Crystal, Space group, System, Theory, Remark, "Speed of sound (longitudinal, polycrystalline) [km/s]", Transverse acoustic velocity v_T in polycrystalline form [km/s], θ_D from the mean sound velocity [K], measured
Zn₃InAlSe₃S₃, P1, -, DFT (PBEsol), -, 4.143, 2.297, 269.3, -
HfZr₂Nb₆Mo₃, Cmmm, -, DFT (PBEsol), -, 4.939, 2.267, 290.9, -
K₂SCl₄IBr, I4, -, DFT (PBEsol), -, 2.561, 1.303, 142.6, -
Ti₂Mo₂CN, Imm2, -, DFT (PBEsol), -, 7.011, 3.769, 543.7, -
InGa3Al2P6, C222, -, DFT (PBEsol), -, 6.216, 3.518, 421.9, -
In₃Ga₃Sb₂P₄, Cm, -, PET-OMat-S+D3(BJ) (machine-learned potential), -, 4.471, 2.463, 278.0, -
Y₂Cu₃Zn, Cm, -, DFT (PBEsol), -, 4.168, 1.782, 230.8, -
TiVGeSi3, C2, -, DFT (PBEsol), -, 7.899, 4.883, 673.1, -
V₃P, Pm3̄n, -, HSE06 hybrid DFT, -, 8.234, 4.774, 689.2, -
ordered Al₀.₂₅In₀.₇₅P, Cm, -, PET-OMAD-S (machine-learned potential), -, 5.093, 2.722, 313.4, -
AgSnSb, F4̄3m, -, DFT (PBEsol), -, 3.390, 1.378, 158.0, -
ordered Cs₁.₅K₀.₅AgAs, Pm, -, HSE06 hybrid DFT, -, 2.362, 1.197, 120.8, -
LaZn₄In, Cmmm, -, DFT (PBEsol), -, 4.215, 2.362, 293.9, -
MnSb₂, Pnnm, -, DFT (PBEsol), -, 4.900, 2.924, 354.5, -
MnPtNi₄, Cmmm, -, DFT (PBEsol), -, 5.561, 3.010, 442.3, -
V₅Cr₃, R32, -, DFT (PBEsol), -, 6.454, 2.637, 383.4, -
La₃ZnCd, Cmcm, -, HSE06 hybrid DFT, -, 3.214, 1.851, 194.4, -
Ti₃GaB, Pm3̄m, -, PET-OMat-S (machine-learned potential), -, 7.177, 4.336, 574.1, -
Ir₇Cu, Fm3̄m, -, PET-OMat-S (machine-learned potential), -, 4.951, 2.726, 372.8, -
ordered In₀.₅Al₀.₅P₀.₅Sb₀.₅, P222₁, -, r2SCAN meta-GGA, -, 4.855, 2.711, 298.6, -
ordered Hf₀.₅Zr₀.₅CrMo, Imm2, -, HSE06 hybrid DFT, -, 5.506, 2.598, 343.5, -
ErMnIr₄, F4̄3m, -, PET-OMat-S (machine-learned potential), not the ground state, 3.990, 1.780, 232.2, -
TiCo₃B, Pm3̄m, -, DFT (PBEsol), -, 7.268, 3.966, 602.6, -
Ca4MgZnP2As2, Cm, -, DFT (PBEsol), -, 5.399, 3.163, 366.9, -
Sr₂Ca₂Mg₂P₂BiSb, Cm, -, DFT (PBEsol), -, 4.262, 2.485, 269.8, -
ScTa₅, Cmmm, -, DFT (PBEsol), -, 4.019, 1.901, 242.0, -
Zr3CuAu2Ga3Sn3, P-1, -, r2SCAN meta-GGA, -, 4.175, 2.045, 257.1, -
zinc-blende GaN, F4̄3m, external pressure of 12 GPa, PET-OMAD-S (machine-learned potential), -, 7.537, 3.950, 596.2, "GaN (P63mc) at ambient pressure: transverse speed of sound 4.44 km/s (from the single-crystal elastic constants); GaN (wurtzite, P63mc) at ambient pressure: longitudinal speed of sound 8 km/s, Debye temperature 600 K"
Ni₂PtTe₆, R3̄, -, r2SCAN meta-GGA, -, 2.988, 1.623, 186.4, -
Al₂Ga₂GeO₈, C2/m, -, DFT (PBEsol), -, 7.744, 4.192, 635.0, -
ordered W₀.₅Mo₀.₅Pt, P4/mmm, -, DFT (PBEsol), -, 5.349, 2.963, 398.6, -
VMo₃Cu₄Al₄, I4mm, -, DFT (PBEsol), -, 5.930, 2.976, 415.3, -